Calculated properties

| crystal | space group | system | method | result | experimental value |
|---|---|---|---|---|---|
| hafnon (hafnium silicate) | - | temperature: 300 | r2SCAN | lattice thermal conductivity κ_L in the c direction at 300 K from the phonon BTE with the r2SCAN functional 22.22 W/(m·K); lattice heat conductivity over linear thermal expansivity (λ_lat/α) at 300 K with the r2SCAN functional 7.24 MW/m | thermal conductivity 11 W/(m K) (polycrystal, 295 K) |
| cubic Sr4HfSb4 | P-43n | temperature: 300 | r2SCAN+rVV10 | lattice thermal conductivity κ_L in the c direction at 300 K from the phonon BTE with the r2SCAN functional 1.13 W/(m·K) | - |
| tetragonal AgAuGaAlTe4 | I-4 | temperature: 300 | r2SCAN+rVV10 | lattice thermal conductivity κ_L in the c direction at 300 K from the phonon BTE with the r2SCAN functional 0.40 W/(m·K) | - |
| chalcopyrite MgSnSb2 | - | temperature: 300 | r2SCAN+rVV10 | lattice thermal conductivity κ_L in the c direction at 300 K from the phonon BTE with the r2SCAN functional 7.96 W/(m·K) | - |
| Na2CaCrRe2B6P12 | Cm | temperature: 300 | r2SCAN | lattice thermal conductivity κ_L in the c direction at 300 K from the phonon BTE with the r2SCAN functional 5.00 W/(m·K) | - |
| orthorhombic PtGeS | Pca21 | temperature: 300 | r2SCAN+rVV10 | lattice thermal conductivity κ_L in the c direction at 300 K from the phonon BTE with the r2SCAN functional 29.08 W/(m·K) | - |
| monoclinic Si4N5 | C2/m | temperature: 300 | r2SCAN | lattice thermal conductivity κ_L in the c direction at 300 K from the phonon BTE with the r2SCAN functional 83.52 W/(m·K) | - |
| tetragonal CuCdAuSiTe4 | I-4 | temperature: 300 | r2SCAN+rVV10 | lattice thermal conductivity κ_L in the c direction at 300 K from the phonon BTE with the r2SCAN functional 0.63 W/(m·K) | - |
| rhombohedral TmCuZnS3 | R3m | temperature: 300 | r2SCAN+rVV10 | lattice thermal conductivity κ_L in the c direction at 300 K from the phonon BTE with the r2SCAN functional 5.65 W/(m·K) | - |
| tetragonal Ag2MgSnS4 | I-4 | temperature: 300 | r2SCAN+rVV10 | lattice thermal conductivity κ_L in the c direction at 300 K from the phonon BTE with the r2SCAN functional 0.55 W/(m·K) | - |
| hexagonal magnesium telluride | P63/mmc | temperature: 300 | r2SCAN+rVV10 | lattice thermal conductivity κ_L in the c direction at 300 K from the phonon BTE with the r2SCAN functional 2.59 W/(m·K) | - |
| Tl4Si2Te5Se | P21 | temperature: 300 | r2SCAN+rVV10 | lattice thermal conductivity κ_L in the c direction at 300 K from the phonon BTE with the r2SCAN functional 0.22 W/(m·K) | - |